{"compound": "LaNbO4", "space_group": "P-4m2", "observed": "LaNbO4 (C2/c): optical gap = 4.35 eV (from a fit that allows for excitons, at an unstated temperature, by diffuse reflectance, on a powder)", "method": "PBEsol", "calculated smallest direct gap [eV]": 2.049}
{"compound": "La3ReO8", "space_group": "Cmcm", "method": "PBEsol0", "calculated band gap [eV]": 3.58}